First-principles data

## trigonal ordered Mg0.2Zn0.8Se [P3m1, no. 156]
hybrid DFT (HSE06) results
energy of formation: -0.97 eV/atom

## TmZnSn2 [P4/nmm]
DFT (r2SCAN) results
energy of formation: -0.44 eV/atom

## Ra3CdO4 [R-3c]
DFT (r2SCAN) results
energy of formation: -2.19 eV/atom

## orthorhombic NbICl3 [Immm, no. 71]
r²SCAN+rVV10 results
energy of formation: -1.35 eV/atom

## orthorhombic La2Au3In5 [Cmc2_1, no. 36]
DFT (r2SCAN) results
energy of formation: -0.68 eV/atom

## monoclinic ZnNb2SbTe3 [Pm, no. 6]
r²SCAN+rVV10 results
energy of formation: -0.40 eV/atom

## Cu2Te [C2/m]
r²SCAN+rVV10 results
energy of formation: -0.05 eV/atom
experiment: Cu2Te (phase not stated): formation enthalpy = -41.8 kJ/mol (298.15 K)

## SrSeO4 [Pbcn]
DFT (r2SCAN) results
energy of formation: -1.63 eV/atom
experiment: SrSeO4 (P21/c): formation enthalpy = -1143 kJ/mol (298 K)

## hexagonal LuGaO3 [P6_3cm, no. 185]
r²SCANh results
energy of formation: -3.02 eV/atom

## ZnSn2 [I4/mcm]
r²SCAN+rVV10 results
energy of formation: 0.15 eV/atom

## triclinic MnIn2F6 [P-1, no. 2]
r²SCAN+rVV10 results
energy of formation: -2.66 eV/atom

## orthorhombic Cu3AsSe4 [Pmn2_1, no. 31]
DFT (r2SCAN) results
energy of formation: -0.19 eV/atom
experiment: Cu3AsSe4 (I-42m): formation enthalpy = -150 kJ/mol (at 298 K, by electromotive force measurements)

## cubic Sc3TaRu4 [Im-3m, no. 229]
DFT (r2SCAN) results
energy of formation: -0.65 eV/atom

## tetragonal YAgCr2O8 [I-4, no. 82]
DFT (r2SCAN) results
energy of formation: -2.10 eV/atom

## monoclinic Ti3Ta2C4 [C2/m, no. 12]
DFT (r2SCAN) results
energy of formation: -0.91 eV/atom

## HfZr2O [C2/c]
DFT (r2SCAN) results
energy of formation: -1.50 eV/atom

## hexagonal Hf2Te [P6_3/mmc, no. 194]
optB86b-vdW results
energy of formation: -0.43 eV/atom

## triclinic Li2CuW2O8 [P-1, no. 2]
r²SCAN+U results
energy of formation: -2.09 eV/atom

## La2Ni3Ga [P63/mmc]
DFT (r2SCAN) results
energy of formation: -0.39 eV/atom

## rhombohedral Sc4BSe3 [R-3m, no. 166]
DFT (r2SCAN) results
energy of formation: -1.45 eV/atom

## monoclinic Ca3PdSi3 [C2/m, no. 12]
DFT (r2SCAN) results
energy of formation: -0.69 eV/atom

## AcIn4 [Imma]
r²SCAN+rVV10 results
energy of formation: -0.45 eV/atom

## orthorhombic NaAuIn2 [Cmcm, no. 63]
DFT (r2SCAN) results
energy of formation: -0.39 eV/atom

## monoclinic Mn3Ga2O8 [C2/m, no. 12]
r²SCAN+U results
energy of formation: -1.97 eV/atom

## cubic NiAsSe [P2_13, no. 198]
DFT (r2SCAN) results
energy of formation: -0.32 eV/atom

## tetragonal ScAg2In4 [I4/mmm, no. 139]
DFT (r2SCAN) results
energy of formation: -0.08 eV/atom

## orthorhombic BaAg2 [Imma, no. 74]
DFT (r2SCAN) results
energy of formation: -0.28 eV/atom

## hexagonal SrCu3Si2 [P6/mmm, no. 191]
DFT (r2SCAN) results
energy of formation: -0.15 eV/atom

## tetragonal ordered CdSn0.5Si0.5P2 [I-4, no. 82]
r²SCAN+rVV10 results
energy of formation: -0.22 eV/atom

## Ca2GaSn [Amm2]
DFT (r2SCAN) results
energy of formation: -0.69 eV/atom

## cubic PtSbTe [P2_13, no. 198]
DFT-PBEsol results
energy of formation: -0.42 eV/atom

## orthorhombic Ca2BiO4 [Pbam, no. 55]
r²SCAN+rVV10 results
energy of formation: -2.39 eV/atom